When Fe4Co5 in I4/mmm is calculated with r2SCAN, the total magnetic moment per atom is 2.30 μB per atom.
We ran r2SCAN on Sc2InS4 in C2 and found that its total magnetic moment per atom is 0.00 μB per atom.
When Cd1 O6 V2 in Pbcn is calculated with r2SCAN, the total magnetic moment per atom is 0.00 μB per atom.
We ran r2SCAN on Al10 Ca1 Mn2 in Fmmm and found that its total magnetic moment per atom is 0.36 μB per atom.
When Ir1 Sc2 Zn1 in Fm3̄m is calculated with r2SCAN, the total magnetic moment per atom is 0.00 μB per atom.
We ran r²SCAN+rVV10 on Cs2Th3Te6 in C2/m and found that its total magnetic moment per atom is 0.00 μB per atom.
When Mg2 N4 Si1 Sn1 in I4̄2m is calculated with r2SCAN, the total magnetic moment per atom is 0.00 μB per atom.
When Ac1 Al1 Pt1 in P2₁3 is calculated with r2SCAN, the total magnetic moment per atom is 0.00 μB per atom.
When bunsenite (NiO) is calculated with r2SCAN, the total magnetic moment per atom is 0.00 μB per atom.
We ran r2SCAN on Si4 Y3 Zn4 in Immm and found that its total magnetic moment per atom is 0.00 μB per atom.
When La2 Si2 Sn1 in P4/mbm is calculated with r²SCAN+rVV10, the total magnetic moment per atom is 0.00 μB per atom.
When Heusler Co₂HfSn in Fm3̄m is calculated with r2SCAN, the total magnetic moment per atom is 0.50 μB per atom. Experimentally, Co2HfSn (Fm-3m) has a saturation moment per atom of 0.5025 μB (polycrystal, SQUID magnetometry).
We ran r²SCAN+D4 on Bi4 Se3 Te3 in R3m and found that its total magnetic moment per atom is 0.00 μB per atom.
We ran r2SCAN on Sc5In3 in P63/mcm and found that its total magnetic moment per atom is 0.00 μB per atom.
When Ag2GeTeSe2 in Imm2 is calculated with r2SCAN, the total magnetic moment per atom is 0.00 μB per atom.
When As4 Cd1 Si2 Zn1 in I4̄ is calculated with r²SCAN+rVV10, the total magnetic moment per atom is 0.00 μB per atom.